With DFT (LDA), we obtain for Co3Cu2Ge [Cmmm] a calculated energy band gap of 0.00 eV.
As measured, TiTe2 (P-3m1) has a volume of 26.76 Å³/atom (diffraction). Calculations on TiTe2 [P63/mmc] with r2SCAN+rVV10 yield an atomic volume of 27.3 Å³ per atom.
With MS-PBEl, we obtain for SrCuSbF [P4/nmm] a density of states within about 0.2 eV of the Fermi energy of 0.220 states/eV per atom.
With PET-MAD-S 1.6 (machine-learned potential), we obtain for Ag4SnSb [P4/mmm] ((110) biaxial strain, ε = +0.5%) a lowest zone-centre optic mode frequency (negative when imaginary) of 41.43 1/cm.